DFT results

1. Al1 Rb1 S3 (Cc, monoclinic): HSE calculated minimum direct energy gap 3.69 eV, bandgap calculated with spin–orbit coupling (SOC) 3.59 eV, calculated density 2.40 g/cc, decomposition energy ΔEd (compound minus competing phases) 33 meV per atom
2. Al6 Re1 (Cmcm, orthorhombic): r²SCAN calculated density 5.15 g/cc, decomposition energy ΔEd (compound minus competing phases) 15 meV per atom, cohesive energy Ec 4.37 eV per atom, Fermi-level density of states 0.20 per eV per atom [expt.: density = 5.1 g/cm³ (X-ray)]
3. Co2 Cr1 Ga1 (Fm-3m, cubic): r²SCAN maximum local magnetic moment 1.65 μB, Js 0.79 T, Fermi-level spin polarization magnitude 66 %, energy of the lowest non-ferromagnetic order relative to the ferromagnetic state 5 meV per magnetic atom [expt.: saturation moment per atom = 0.752 μB (spontaneous moment from magnetization)]
4. Ru3 Ta1 (221) (Pm-3m, cubic): r²SCAN surface energy σ 2.8 J m⁻²
5. Al5 C3 N1 (P6_3mc, hexagonal), neutral N-site vacancy: r²SCAN net magnetic moment of the vacancy supercell relative to the pristine supercell 1 μB
6. Au2 O16 S4 Sr1 (Fddd, orthorhombic): HSE calculated E_gap 3.6 eV
7. Nb6Ni6Zn (R-3m): r²SCAN magnetic moment 0.1 μB/atom
8. F48 Mg1 Ru8 Sr7 (P1, triclinic): r²SCAN volume 13 Å³ per atom
9. Pd4S (P-421c): r2SCAN+rVV10 volume 15 Å³ per atom
10. Sn3 Ti2 (Cmce, orthorhombic): r²SCAN calculated density 7.17 g/cc, decomposition energy ΔEd (compound minus competing phases) -12 meV per atom, cohesive energy Ec 4.13 eV per atom, Fermi-level density of states 0.39 per eV per atom
11. 2H-TaS2: rev-vdW-DF2 volume 20 Å³ per atom [expt.: volume = 19.18 Å³/atom (diffraction)]
12. B4 Mn3 W3 (102) (Amm2, orthorhombic): r²SCAN surface energy σ 3.1 J m⁻²
13. Al3 In1 Sb4 (P-43m, cubic): r2SCAN+rVV10 E_form -0.2 eV per atom
14. Ge2 Mg1 Ni1 O6 (0001) (R3, rhombohedral): r2SCAN+U surface energy σ 1.1 J m⁻²
15. Bi2 Ge2 S5 (P-3m1, trigonal): HSE06+D3 E_form -0.3 eV per atom
16. Ba4 Mn3 O12 Ti1 (R-3m, rhombohedral): r²SCAN K0 138 GPa
17. B2 Ge1 Mo5 (001) (I4/mcm, tetragonal): PET-MAD, on structures that it relaxed and DFT didn't (remark: on the Mo side of (001), next to Mo) ΔE‡(CO* dissociation, MLIP//MLIP) 0.61 eV, MLIP transition-state energy for CO dissociation on MLIP-relaxed structures -2.06 eV, co-adsorption energy of neighbouring CO fragments from a machine-learning interatomic potential at its own optimised geometries -4.19 eV
18. O21 S6 Sb2 (P-1, triclinic): HSE06+D3 volume 13 Å³ per atom [expt.: volume = 13.51 Å³/atom (diffraction)]
19. Cs2 O12 Te3 Zr1 (R-3m, rhombohedral): r2SCAN+rVV10 calculated density 5.62 g/cc, decomposition energy ΔEd (compound minus competing phases) -104 meV per atom, cohesive energy Ec 4.59 eV per atom
20. Cu2HfSn (Fm-3m): r²SCAN volume 16 Å³ per atom
21. Al9 Co2 (102) (P2_1/c, monoclinic), treated as non-magnetic: r²SCAN surface energy σ 1.5 J m⁻²
22. half-Heusler TiPtSn (F-43m), (110) surface, against: CdTe: r2SCAN+rVV10 semilocal ionization energy 4.80 eV, semilocal electron affinity χ = E_vac − EC 3.82 eV
23. Cu1 Mg1 Zn1 (013) (Imma, orthorhombic): r²SCAN surface energy σ 1.4 J m⁻²
24. Al1 Dy1 Zn1 (P6_3/mmc, hexagonal): r²SCAN (remark: 4f moments left out) magnetic moment 0.0 μB/atom
25. Ca1 Gd2 Ni2 Sn7 (Cmmm, orthorhombic): r²SCAN rigidity modulus 27 GPa, Young modulus 72 GPa
26. BaLa2O4 (Fd-3m), (100) surface: r2SCAN+rVV10 (remark: from the mean of two faces 0.5 eV apart) semilocal electron affinity χ = E_vac − EC 0.26 eV, semilocal ionization energy 4.13 eV
27. Ba4 Bi2 O1 (110) (I4mm, tetragonal): HSE06, as a correction to r2SCAN+rVV10 (remark: a learned potential puts a cut that couldn't be used 0.07 J/m² lower) HSE06 ionization potential of the most stable surface 2.35 eV, depth of the HSE06 conduction band minimum below the vacuum level 1.28 eV
28. Ti7 W8 (P4_2/mnm, tetragonal): revTPSS magnetic moment 0.0 μB/atom
29. Cs1 Cu1 O1 (Cmcm, orthorhombic): r2SCAN+rVV10 volume 25 Å³ per atom [expt.: volume = 25.60 Å³/atom (diffraction)]
30. TmIrO4 (P21/c), (100) surface: PET-MAD E_ads(H2O, molecular) (MLIP energies and geometries) -1.01 eV
31. Ag1 Sb1 Se1 (Pnma, orthorhombic): the study of doping limits (r2SCAN+rVV10, against HSE06's band edges) n-type doping limit (E_CBM − EF) 0.278 eV, p-type doping limit above the VBM -0.55 eV
32. ferrite (Fe), (110) facet: RPBE O adsorption energy (RPBE) -0.72 eV, C adsorption energy (RPBE) 1.26 eV, carbon adsorption energy minus oxygen adsorption energy calculated with the RPBE functional 1.97 eV